DFT results

ordered Al₀.₅Ga₀.₅F₃ (space group R-3, No. 148), +2.25% (0001) biaxial strain, out-of-plane dimension fixed | DFT (PBE) | static permittivity 6
geikielite (MgTiO3) (space group R-3) | r2SCAN meta-GGA | static permittivity 18 [experimental value: static permittivity = 17 (ceramic, at 5 GHz)]
Mg₃PAs (space group Pmm2, No. 25), +1% (001) biaxial strain | DFT (PBEsol) (remark: doubtful) | static permittivity 13
Al5BP6 (space group Cm) | DFT (PBEsol) | static permittivity 11
B3 magnesia | DFT (PBE) | static permittivity 6 [experimental value: MgO (periclase, Fm-3m): static permittivity = 9.8]
TiNF (space group F-43m) | DFT (PBEsol) | static permittivity 126
TiSiC₂ (space group P3m1, No. 156) | DFT (PBE) | static permittivity 19
rock-salt AgCl (space group Fm-3m) | DFT (PBE) | static permittivity 15 [experimental value: static permittivity = 11.15 (295 K)]
hafnium germanate (space group Cmmm, No. 65), -1.6% (010) biaxial strain | DFT (PBEsol) | static permittivity 20
magnesium selenide (space group P6₃mc, No. 186), fixed MgS cell | DFT (PBE) | static permittivity 6
ordered Ba₀.₇₅Ca₀.₂₅Br₂ (space group Pm-3m, No. 221) | DFT (PBE) | static permittivity 12
B₃NP₂ (space group Imm2, No. 44) | DFT (PBEsol) (remark: doubtful) | static permittivity 10
wolframite-type MgWO4 (space group P2/c), +1.6% biaxial strain in the (100) plane | DFT (PBEsol) | static permittivity 15 [experimental value: unstrained MgWO4 (P2/c): static permittivity = 18 (298 K, component eps11, 5-500 kHz)]
Y₂InN₃ (space group P-3m1, No. 164), fixed Sc₂InN₃ cell | DFT (PBEsol) | static permittivity 29
C (space group Fd-3m), +3.6% shear strain between [110] and [001] | DFT (PBEsol) | static permittivity 6 [experimental value: unstrained C (diamond, Fd-3m): static permittivity = 5.7 (CVD)]
ordered ZnS₀.₆Se₀.₄ (space group R3m, No. 160) | DFT (PBEsol) | static permittivity 9
alpha-aluminium oxide, at 10 gigapascals | DFT (PBEsol) | static permittivity 9 [experimental value: Al2O3 (α, R-3c) at ambient pressure: static permittivity = 9.9 (ceramic, at 1 GHz)]
RbAu3Se2 (space group P-3m1), +2.4% biaxial strain in the (0001) plane | DFT (PBEsol) | static permittivity 11
tungsten disulphide (space group P6₃/mmc, No. 194), +3% (0001) biaxial strain | PBE+D3(BJ) | static permittivity 12
hafnium dioxide (space group Pbcn, No. 60) | DFT (PBEsol) | static permittivity 22 [experimental value: HfO2 (phase not stated): static permittivity = 25 (298 K)]
SnSi13 (space group R3) | DFT (PBEsol) | static permittivity 14
M-yttrium niobate | r2SCAN meta-GGA | static permittivity 20
Al2PAs (space group R3m), -3.6% biaxial strain in the (11-20) plane, other dimensions held | DFT (PBEsol) | static permittivity 11
rutile germanium oxide, -1% (001) biaxial strain | DFT (PBEsol) | static permittivity 13 [experimental value: unstrained GeO2 (P42/mnm): static permittivity = 14.5 (single crystal, in the basal plane, infrared reflectance)]
K2BaMgP2O8 (space group P-3m1) | DFT (PBEsol) | static permittivity 15
SrCd₃F₈ (space group Pm-3m, No. 221), at 8 gigapascals | DFT (PBEsol) | static permittivity 7
lithium gallium oxide (space group P4₁2₁2, No. 92) | DFT (PBEsol) | static permittivity 7 [experimental value: LiGaO2 (Pna21): static permittivity = 8.5 (for longitudinal-wave transducer element)]
magnesium silicon nitride (space group P3m1, No. 156), +1.5% (0001) biaxial strain, out-of-plane dimension fixed | DFT (PBE) | static permittivity 10 [experimental value: unstrained MgSiN2 (Pna21): static permittivity = 10 (powder)]
ScTlS₂ (space group P6₃/mmc, No. 194), -2% (10-10) biaxial strain | r2SCAN meta-GGA | static permittivity 24
cubic strontium stannate (space group Pm-3m, No. 221) | DFT (PBEsol) (remark: doubtful) | static permittivity 77 [experimental value: SrSnO3 (Pnma): static permittivity = 12 (ceramic)]
boron phosphide (space group P6₃mc, No. 186), fixed BAs cell | DFT (PBEsol) | static permittivity 9 [experimental value: unstrained BP (phase not stated): static permittivity = 11 (zero frequency)]
alpha-quartz SiO2 (space group P3221), +1.2% biaxial strain in the (0001) plane | DFT (PBEsol) | static permittivity 5 [experimental value: unstrained SiO2 (hexagonal, P3121): static permittivity = 4.5 (at 1 MHz)]